Simulation summary

GGA-PBEsol gives Na2HgSiSSe3 (space group Cm, #8) an electron effective mass of 0.17 m₀.
GW (G0W0 from PBE) predicts that B2 MnV has an average DOS within approximately ±0.2 eV of the Fermi level of 0.497 states/eV per atom and a Fermi velocity averaged over the Fermi surface of 3.107 10⁵ m/s.
TM predicts that In4CuO7 (space group C2/m, #12) (remark: doubtful: it includes the strain energy of another functional's geometry) has an E_form of -1.4 eV atom⁻¹.
SevenNet-0 (machine-learned potential) predicts that Nb2Co3Cu (space group R-3m, #166) (ε_biax = +2% in the (10-10) plane) has an E(ε) − E(0) of 8.326 meV atom⁻¹ and an average in-plane stress (σxx + σyy)/2 (tensile > 0) of 4.975 GPa.
r²SCAN predicts that ordered Ta1.5Nb0.5O3 (space group P-1, #2) (ε_[100] = -1.2%, uniaxial) (remark: doubtful) has an electron effective mass of 2.18 m₀.
HSE06 gives Ac2HfN2S2 (space group I4/mmm, #139) (ε_[001] = +3%, uniaxial) an electron effective mass of 0.40 m₀.
r²SCAN gives Sc2Cr2CSi2 (space group C2/m, #12) (ε_[001] = +2%, uniaxial) an average volume per atom of 14 Å³/atom.
MACE-MPA-0 (machine-learned potential) predicts that α-strontium metasilicate (ε_biax = -1.5% in the (010) plane) has an E(ε) − E(0) of 3.121 meV atom⁻¹ and an average in-plane stress (σxx + σyy)/2 (tensile > 0) of -2.180 GPa.
HSE06 predicts that SrLu2HfO6 (space group R-3, #148) (constrained to the SrLa2HfO6 lattice) has an elastic stiffness constant C33 of 172.4 GPa, an elastic stiffness constant C44 of 44.24 GPa, a polycrystalline Poisson's ratio ν (Hill average) of 0.220, an aggregate compressional wave velocity VP of 4.695 km s⁻¹, a transverse sound velocity vt of the polycrystalline aggregate of 2.814 km s⁻¹ and a θD from the mean sound velocity of 369.2 K.
SCAN gives Pd2AuTl (space group Pm-3m, #221) an average DOS within approximately ±0.4 eV of the Fermi level of 0.423 states/eV per atom.
r2SCAN+D3(BJ) gives C6Cl2N4S2 (space group P21/c, #14) (at p = 2 GPa) an electron effective mass of 1.47 m₀.
HSE06 predicts that HgCoC4N4Se4 (space group I-4, #82) (ε_biax = -0.8% in the (001) plane) has an out-of-plane strain normal to (001) of 1.063 %.
EAM (force field) gives Ni3Au4 (space group I4/mmm) a bulk modulus K of 147 GPa.
HSE06@PBE gives ordered Sn0.25Ge0.5Si0.25O2 (space group Cmmm, #65) (ε_[010] = +1.6%, uniaxial) a calculated band-gap energy of 3.7 eV.
AM05 gives ordered AgInS1.5Te0.5 (space group C2, #5) a calculated band-gap energy of 0.3 eV.
PBEsol+SOC predicts that rock salt yttrium monoselenide (space group Fm-3m, #225) (ε_[001] = +0.8%, uniaxial) has an average DOS within approximately ±0.2 eV of the Fermi level of 0.520 states/eV per atom and a Fermi velocity averaged over the Fermi surface of 8.060 10⁵ m/s.
LDA predicts that Zn4GaAlO7 (space group P63/mmc) (on the lattice of Zn4InAlO7) has a calculated band-gap energy of 1.2 eV.
HSE06+D3(BJ) gives C6H5NS3 (space group P21/m, #11) (at p = 1 GPa) a calculated minimum vertical band gap of 1.908 eV and a hole effective mass (harmonic mean over directions) of 1.782 m₀.
r²SCAN gives NiZn2Ga (space group P63/mmc, #194) an average volume per atom of 14 Å³/atom.
HSE06 predicts that TiFe6Ge4Si2 (space group P6/mmm, #191) (remark: doubtful: this method may have relaxed the cell to another structure than the given one) has an average volume per atom of 14 Å³/atom.
GGA-PBEsol predicts that Co5AuAgIn5 (space group Cm) has an average volume per atom of 17 Å³/atom.
r2SCAN+D3(BJ) predicts that C12H12N2Te2 (space group P-1, #2) (ε_[001] = +1.5%, uniaxial) has an average volume per atom of 11 Å³/atom. When unstrained C12H12N2Te2 (P-1) is measured, the volume is 11.63 Å³/atom (93 K, diffraction).
SevenNet-l3i5 (machine-learned potential) predicts that ordered Hf0.5Ti0.5CrN (space group Pm, #6) has a bulk modulus K of 177 GPa.
MACE-MPA-0 (machine-learned potential) gives Ca3Ga2O6 (space group I4/mmm) an elastic stiffness constant C44 of 56.26 GPa and a polycrystalline Poisson's ratio ν (Hill average) of 0.339.
GGA-PBEsol gives a sheet of Ge2Bi2Se5 (+0.5% biaxial strain in its plane) a calculated band-gap energy of 0.5 eV.
r²SCAN predicts that vanadium pentoxide (space group Pbam, #55) (+1.5% shear deformation between [010] and [001]) (remark: doubtful) has a hole effective mass (harmonic mean over directions) of 2.315 m₀.
evGW@r2SCAN gives ordered Rb0.25K0.75I (space group Cmmm, #65) (constrained to the RbTl3I4 lattice) a calculated minimum vertical band gap of 6.997 eV.
rVV10 gives CoTeCl (space group C2/m, #12) a calculated band-gap energy of 0.5 eV.
r²SCAN gives ordered In0.2Ga0.2Al0.6Sb (space group R3m, #160) an average volume per atom of 30 Å³/atom.
SevenNet-l3i5+D3(BJ) (machine-learned potential) predicts that Cd4Ga6O12S (space group I-43m, #217) has an aggregate compressional wave velocity VP of 5.120 km s⁻¹, a transverse sound velocity vt of the polycrystalline aggregate of 2.275 km s⁻¹ and a θD from the mean sound velocity of 300.9 K.
HSE06 gives PbSnS2 (space group Amm2, #38) a calculated minimum vertical band gap of 1.313 eV.
GGA-PBEsol predicts that NpAsTe (space group P4/nmm) has a magnetic moment of 1.2 μB/atom.